Calculated properties

Compound; Symmetry; observed; Functional; Result
monoclinic HfO2; -; smallest direct gap 5.61 eV (monoclinic, powder, 300 K, diffuse reflectance); DFT (r2SCAN); calculated lowest direct bandgap 4.676 eV
ordered Sn0.25Si0.75O2; P3m1; -; DFT (r2SCAN); mean atomic volume 19.3 Å³ per atom